First-principles data

We ran r²SCAN on RbAg(IO3)4 (P1) and found that its net magnetic moment μ is 0.00 μ_B/atom.
We ran r²SCAN on zinc-blende boron monophosphide (No. 216) and found that its εs is 8.8. When it is measured, the static permittivity is 11.
When KAuSe₂ (No. 127) is calculated with HSE, the theoretical bandgap energy is 1.59 eV.
When Mg₂PdPt₄Zn₃ (No. 47) is calculated with r²SCAN, the calculated density is 12.87 g/cm3, the ΔE vs. competing phases is 4 meV per atom, the cohesion energy is 4.21 eV per atom and the density of states at the Fermi level is 0.19 per eV per atom.
We ran r²SCAN on Pt₄B₃ (No. 164) and found that its formation enthalpy is -0.08 eV per atom.
When Rh2O3 (Pbca) is calculated with DD-r2SCANH with spin-orbit coupling, the DD-r²SCANH Eg(min. direct) − Eg(fundamental) is 0.01 eV.
We ran HSE06, on the structure from r2SCAN+rVV10, of the electrons alone, at long wavelengths on AlPO4 (I-43d) and found that its n_HSE06 is 1.450 and its HSE06 birefringence is 0.000. In experiments on AlPO4 (berlinite), the refractive index is 1.529 (at 589 nm, single tabulated index).
When RhBi (Pnma) is calculated with r²SCAN, the calculated density is 12.33 g/cm3, the ΔE vs. competing phases is -26 meV per atom, the cohesion energy is 4.05 eV per atom and the density of states at the Fermi level is 0.55 per eV per atom. Measurements on RhBi (P63/mmc) find a density of 12.65 g/cm³ (pycnometric).